Benchmark for CrP3O9 (P21/c)

Volume. Experiment gives 14.56 Å³/atom (diffraction). Calculations give 14.74 Å³/atom with r²SCAN+U.